How well do first-principles methods describe C4H2N2O2STl2 (P21/c)?

Volume. Experiment gives 14.26 Å³/atom (300 K, diffraction). Calculations give 13.73 Å³/atom with r2SCAN+rVV10.